Calculated properties

potassium cyanide (KCN) [Pmmn, #59], (001) facet, 10.5 Å film by HSE06 -> VBM depth below vacuum 7.39 eV
CsK2Sb [Fm-3m], (110) surface, 12.1 Å film by r2SCAN -> VBM depth below vacuum 2.57 eV [experiment: CsK2Sb (Fm-3m): ionisation energy = 2.1 eV (film)]
Pb2SeTe [Pmn21], (100) surface, 11.1 Å film by PBEsol -> VBM depth below vacuum 4.58 eV
BaNiO2, (100)-oriented film, thickness ~14 Å, Se replacing the outermost O atoms by HSE06 (remark: doubtful) -> VBM depth below vacuum 4.58 eV
cadmium lead oxide (CdPbO$_{3}$) [R-3, #148], (0001) facet, 10.0 Å film by LDA -> VBM depth below vacuum 6.54 eV
lanthanum lutetium oxide (LaLuO$_{3}$) [P3m1, #156], (11-20) facet, 5.6 Å film by PBEsol -> VBM depth below vacuum 3.95 eV
potassium lithium oxide (KLiO) [Cmce, #64], (001) facet, 6.4 Å film by r²SCAN+D3(BJ)-ATM -> VBM depth below vacuum 3.98 eV
barium lutetium oxide (Ba$_{3}$Lu$_{2}$O$_{6}$) [I4/mmm, #139], (101) facet, 8.4 Å film by HISS+SOC -> VBM depth below vacuum 5.45 eV
InNbO4 [P2/c], (010) surface, 17.4 Å film by HSE06 -> VBM depth below vacuum 7.96 eV
CaBiS2Cl [C2/m], (100) surface, 6.6 Å film by WC -> VBM depth below vacuum 5.25 eV
CsHgBrI$_{2}$ [P2$_{1}$/m, #11], (010) facet, 10.1 Å film by PBEsol -> VBM depth below vacuum 5.97 eV
VAlF5 [Immm], (001) surface, 3.8 Å film by PBEsol+U -> VBM depth below vacuum 8.24 eV
cobalt phosphoselenide (CoPSe) [P2$_{1}$/c, #14], (100) facet, 16.6 Å film by LDA -> VBM depth below vacuum 5.18 eV
SrPS4 [P-1], (010) surface, 12.7 Å film by r²SCAN+rVV10 -> VBM depth below vacuum 6.71 eV
ScTaCo2Bi2 [Pmn21], (100) surface, 8.6 Å film by HSE06 -> VBM depth below vacuum 4.35 eV
zirconium tin sulfide (ZrSnS$_{4}$) [Cm, #8], two-dimensional structure, 2 layers by TM -> VBM depth below vacuum 6.63 eV
scandium silver selenide (ScAgSe$_{2}$) [P-3m1, #164], (10-10) facet, 13.4 Å film by LAK -> VBM depth below vacuum 5.73 eV
Al$_{2}$SiTe [I-42d, #122], (110) facet, 10.5 Å film by mBEEF -> VBM depth below vacuum 5.37 eV
silver(II) fluoride (AgF$_{2}$) [Pbcn, #60], (010) facet, 5.3 Å film by HISS+SOC -> VBM depth below vacuum 8.44 eV
scandium chromium hydride (Sc$_{2}$CrH$_{6}$) [Fm-3m, #225], (111) facet, 11.2 Å film by r²SCAN+rVV10 -> VBM depth below vacuum 3.18 eV
Sc$_{4}$BBrCl$_{4}$ [C2/m, #12], (010) facet, 3.6 Å film by HSEsol -> VBM depth below vacuum 3.36 eV
cesium copper selenide (CsCuSe) [Cmcm, #63], (100) facet, 5.4 Å film by PBEsol -> VBM depth below vacuum 2.08 eV
Pb$_{3}$CdSSe$_{3}$, two-dimensional structure by HISS (remark: doubtful) -> VBM depth below vacuum 5.13 eV
lanthanum scandate (LaScO$_{3}$) [P-6m2, #187], (11-20) facet, 14.8 Å film by HISS -> VBM depth below vacuum 6.21 eV